DFT results

| formula | symmetry | system | method | remark | result | measured |
|---|---|---|---|---|---|---|
| Sc2ZnS4 thiospinel(100) surface | - | - | r2SCAN meta-GGA | may be polar | γ_surf 0.8 J/m2 | - |
| orthorhombic CoLa2O4(100) surface | - | - | r2SCAN meta-GGA | - | γ_surf 1.0 J/m2 | - |
| MgHgTe2 | P-4m2 | - | r²SCAN+rVV10 | - | bulk modulus B 41 GPa | - |
| orthorhombic MoYN3(111) surface | Pna21, orthorhombic | - | r²SCAN+rVV10 | may be polar | γ_surf 1.8 J/m2 | - |
| HfBi | Cmcm | (010) surface | r²SCAN+rVV10 | - | γ_surf 0.8 J/m2 | - |
| monoclinic Si2TeS2 | Cc, monoclinic | - | Boltzmann equation in r²SCAN+rVV10 | - | off-diagonal fraction κ_OD/κ_L at room temperature (BTE, r2SCAN) 10.26 %; highest-to-lowest directional ratio of lattice thermal conductivity κ_l at room temperature obtained by solving the BTE with r2SCAN force constants 1.37; κ_lat along the lowest-conductivity axis (T = 300 K, BTE, r²SCAN) 0.89 W/(m·K); mean fractional phonon linewidth at room temperature from r²SCAN Boltzmann transport calculations 2.63 %; directionally averaged lattice thermal conductivity κ_L at room temperature from the r2SCAN phonon BTE 1.07 W/(m·K) | - |
| triclinic CdGe2O5 | P-1, triclinic | - | r2SCAN meta-GGA | - | atomic volume 11 A^3/atom | - |
| MgZn3S4 | P-43m | - | HSE06 hybrid DFT | - | calculated band gap 3.6 eV | Zn0.75Mg0.25S (alloy, P63mc): band gap 3.95 eV (film, 300 K, optical transmission) |